DFT results

With GGA-PBEsol, we obtain for triclinic Zn₃V₂O₈ (zinc vanadium oxide) (P-1, No. 2) (remark: without LO-TO splitting) an ω_max(Γ) of 894 cm⁻¹.

Calculations on zinc-blende BP (F-43m) (-2% uniaxial strain along [110]) with PBE0 yield a calculated direct band gap of 4.724 eV, an E_strain of 6.293 meV/atom and a uniaxial stress (+ tensile, − compressive) of -8.637 GPa. In the lab, BP (F-43m) shows a smallest direct gap of 4.25 eV (film, photo- and electroreflectance).